Computed values

## Ta3NbC4 in R-3m
r2SCAN, from the Fermi surface results
average plasma frequency ωp: 7.50 eV

## Pb2OF2 in P42/nmc
HSE results
formation energy: -1.87 eV/atom

## IrAl4 in C2/m
r²SCAN results
K0: 117 GPa

## LaMg12 in I4/mmm
r²SCAN results
ω_log (r2SCAN): 17.1 meV
λ × mean-squared phonon energy: 87 meV²

## K3TaS4 in R3m
r2SCAN+rVV10 results
calculated E_gap: 2.79 eV

## K2Ti3O7 in P21/m, temperature: 300
r2SCAN+U results
c-axis lattice thermal conductivity at 300 K from the Boltzmann transport equation with r2SCAN+U: 2.27 W/m·K

## rutile HfO2, temperature: 300, grain: 20
Boltzmann equation in r2SCAN results
lattice thermal conductivity (κxx + κyy + κzz)/3 at 300 K (r2SCAN, BTE): 26.40 W/m·K
lowest directional κL at 300 K (r2SCAN, phonon BTE): 22.36 W/m·K
lattice thermal conductivity anisotropy ratio κ_max/κ_min at 300 K (BTE, r2SCAN): 1.54
mean relative phonon linewidth at 300 K (BTE, r2SCAN): 1.40 %
off-diagonal fraction κOD/κL at 300 K (BTE, r2SCAN): 1.00 %
direction-averaged κL (r2SCAN, 300 K, 20 nm grains): 8.9 W/m·K
expt.: HfO2 (monoclinic, P21/c): thermal conductivity = 1.67 W/(m K) (311 K)

## K3SbSeS3 in R3c
r2SCAN+rVV10 results
ρ_calc: 2.95 g/cm3
energy relative to competing phases: 0 meV per atom
cohesive energy (E_coh): 3.25 eV/atom

## CdGaAsS in Pmn21
r2SCAN+rVV10 results
shear modulus: 29 GPa
Young's modulus: 75 GPa

## MoSiC2 in P63mc
r²SCAN results
net spin moment: 0.00 μB per atom

## WP in I41md
r²SCAN results
ρ_calc: 12.35 g/cm3
energy relative to competing phases: 14 meV per atom
cohesive energy (E_coh): 6.09 eV/atom
density of states at the Fermi level: 0.47 per eV per atom
expt.: WP (MnP-type, Pnma): density = 12.3 g/cm³

## MnTa2O6 in P42/mnm
r2SCAN+U results
formation energy: -2.99 eV/atom

## Magnéli phase Ti5O9
r2SCAN+U results
volume: 10.7 A^3/atom
expt.: volume = 10.61 Å³/atom (diffraction)

## KAlSn5 in P1, temperature: 900, bands: hse06, carriers: holes, doping: 19
AMSET without the carriers' screening of phonons (r2SCAN's bands fitted to HSE06's, with spin-orbit coupling) results
polar optical phonon scattering rate of holes in the pure crystal at 900 K: 36.4 per ps
AMSET-predicted Seebeck coefficient α at nh = 10¹⁹ cm⁻³ and T = 900 K: 464 uV/K

## normal spinel Mg2SnO4, temperature: 300
r²SCAN results
max. principal κL (300 K, BTE, r2SCAN): 28.17 W/m·K
mean κ_lat at 300 K with no phonon–isotope scattering (r2SCAN phonon BTE): 29.44 W/m·K
relative weight of four-phonon processes in the scattering of heat-conducting phonons at 300 K (r2SCAN Boltzmann transport): 3.0 %
cutoff MFP giving half of the total lattice thermal conductivity at 300 K by the BTE with the r2SCAN meta-GGA: 139.7 nm
BTE-calculated LTC along the a axis at 300 K using r2SCAN: 28.17 W/m·K
BTE-calculated b-direction phonon thermal conductivity κph at 300 K in r2SCAN: 28.17 W/m·K

## Pb2In2S5 (201) in C2/m
r²SCAN results
VBM depth below vacuum: 5.54 eV

## ZnGa2SnP4 (123) in I-4
r²SCAN results
remark: may be polar
surface energy per unit area: 1.03 J/m2

## Ge4Se3S in R3m
r2SCAN+rVV10 results
ρ_calc: 5.03 g/cm3
energy relative to competing phases: 14 meV per atom
cohesive energy (E_coh): 3.67 eV/atom

## BeGaAsTe in Pmn21
r2SCAN+rVV10 results
remark: without LO-TO splitting
ω_max(Γ): 505 cm⁻¹

## Ti3TcO in P4/mmm
r²SCAN results
formation energy: -1.42 eV/atom

## NaFePtO4 in Pmc21
r2SCAN+U results
volume: 10.8 A^3/atom

## Ba2BiO4 in I4/mmm
r²SCAN results
volume: 18.4 A^3/atom

## LiCaAlF6 (LiCAF)
r²SCAN results
volume: 11.6 A^3/atom
expt.: volume = 11.63 Å³/atom (diffraction)

## LiYF4 in P4/nbm, temperature: 100
HSE results
lattice part of the thermal conductivity parallel to c at 100 K (Boltzmann transport theory, HSE06 hybrid DFT): 23.30 W/m·K